Experimentally, unstrained Ag (P63/mmc) has a volume of 17.81 Å³/atom (diffraction). We ran PBEsol on hexagonal close-packed metallic silver (+1.5% biaxial strain in the (0001) plane) and found that its atomic volume is 17.0 Å³ per atom.
We ran PBE+D3(BJ) on Ga2Cd3O5Cl2 [I4/mmm, No. 139] and found that its atomic volume is 14.0 Å³ per atom.
When ZnCd2Se3 [I-4m2, No. 119] (+1% biaxial strain in the (001) plane) is calculated with PBE, the atomic volume is 27.8 Å³ per atom.
When ordered Ga0.5In0.5N [P3m1, No. 156] is calculated with PET-OMAD-S (machine-learned potential), the atomic volume is 13.4 Å³ per atom.
When ordered HfS0.5Se0.75Te0.75 [P3m1, No. 156] is calculated with r2SCAN+rVV10, the atomic volume is 26.6 Å³ per atom.
We ran PBE on Al2Ag3Ni3 [Pmm2, No. 25] and found that its atomic volume is 14.2 Å³ per atom.
We ran PBEsol on PdPtGe2 [P21/m, No. 11] (-1.5% uniaxial strain along [010]) and found that its atomic volume is 16.0 Å³ per atom.
Measurements on Ag2PbO2 (C2/c) find a volume of 17.34 Å³/atom (diffraction). When Ag2PbO2 [C2/c] is calculated with PET-MAD-S 1.6 (machine-learned potential), the atomic volume is 17.7 Å³ per atom.
When InGaScAlS6 [R3] is calculated with PBEsol, the atomic volume is 19.4 Å³ per atom.
When ordered In0.25Ga0.75As [P-43m, No. 215] (-1.2% biaxial strain in the (001) plane) is calculated with PET-OMAD-S+D3(BJ) (machine-learned potential), the atomic volume is 23.0 Å³ per atom.
When Lu3InGaN5 [R3m] is calculated with SevenNet-l3i5 (machine-learned potential), the atomic volume is 12.6 Å³ per atom.
We ran PBEsol on Sc3Y2N5 [C2/m, No. 12] (+0.8% uniaxial strain along [100]) and found that its atomic volume is 12.5 Å³ per atom.